First-principles data

Calculations on rock-salt rubidium iodide (based on the r²SCAN-rVV10 crystal structure) with HSE06 with spin-orbit coupling yield a calculated minimum direct energy gap of 4.59 eV. Experimentally, it has a band gap of 6.1 eV (rocksalt).
With QSGW with the vertex, we obtain for Cs3Sb2Br9 (cesium antimony bromide) in No. 164 (based on the r²SCAN-rVV10 crystal structure) a calculated minimum direct energy gap of 3.54 eV. Experiment gives it an optical gap of 2.66 eV (powder, exciton absorption peak).
With LC-ωPBE, we obtain for MgIn2S4 (magnesium indium sulfide) in No. 74 (r2SCAN-optimized structure) a calculated minimum direct energy gap of 6.85 eV.
With PBE0, we obtain for antifluorite sodium selenide a calculated minimum direct energy gap of 3.63 eV.
Calculations on La3LuSe6 in No. 58 (based on the r²SCAN-rVV10 crystal structure) with G0W0 from HSE06 yield a calculated minimum direct energy gap of 1.40 eV. When it is measured, the band gap is 1.26 eV (powder, diffuse reflectance).
Calculations on cotunnite-type lead bromide with revPBE yield a calculated minimum direct energy gap of 3.20 eV. In experiments on it, the optical gap is 3.93 eV (8 K, two-photon excitation spectroscopy).
With HSE06 with spin-orbit coupling, we obtain for xenotime YPO4 in I41/amd (on the r2SCAN structure) a calculated minimum direct energy gap of 8.03 eV. Measurements on YPO4 (I41/amd) find an optical gap of 8.55 eV (powder, 7 K, exciton peak in VUV luminescence excitation spectrum).
With B3LYP, we obtain for zero-dimensional perovskite tetracesium lead hexabromide (based on the r²SCAN-rVV10 crystal structure) a calculated minimum direct energy gap of 5.14 eV. As measured, Cs4PbBr6 (R-3c) has an optical gap of 3.94 eV (single crystal, 295 K, optical absorption).
With CAM-B3LYP, we obtain for CsHoZnTe3 in No. 63 (based on the r²SCAN-rVV10 crystal structure) (remark: 4f levels left out) a calculated minimum direct energy gap of 4.61 eV. As measured, it has a band gap of 2.12 eV (approximate value).
Calculations on TmFeO3 (thulium orthoferrite) in No. 62 with HSE (remark: 4f levels left out) yield a calculated minimum direct energy gap of 3.67 eV.
With HSE, we obtain for β-lead dioxide in No. 136 a calculated minimum direct energy gap of 0.41 eV.
Calculations on Mg2Si (magnesium silicide) in No. 225 (r2SCAN-optimized structure) with r²SCANh yield a calculated minimum direct energy gap of 2.88 eV. As measured, Mg2Si (Fm-3m) has a smallest direct gap of 2.17 eV.
Calculations on GaP (gallium phosphide) (r2SCAN-optimized structure) with PBE0 yield a calculated minimum direct energy gap of 3.44 eV. In experiments on it, the smallest direct gap is 2.76 eV (300 K).
With PBE0, we obtain for MnGeP2 in I-42d a calculated minimum direct energy gap of 3.07 eV.
Calculations on TlInP2Se6 in No. 2 with HSE (remark: it relaxed far from the starting structure) yield a calculated minimum direct energy gap of 2.51 eV.
With HSE06, corrected for spin-orbit coupling, we obtain for tetragonal TlSe in I4/mcm a calculated minimum direct energy gap of 1.06 eV. Measurements on TlSe (I4/mcm) find a smallest direct gap of 0.99 eV (in the basal plane, polarised optical measurement).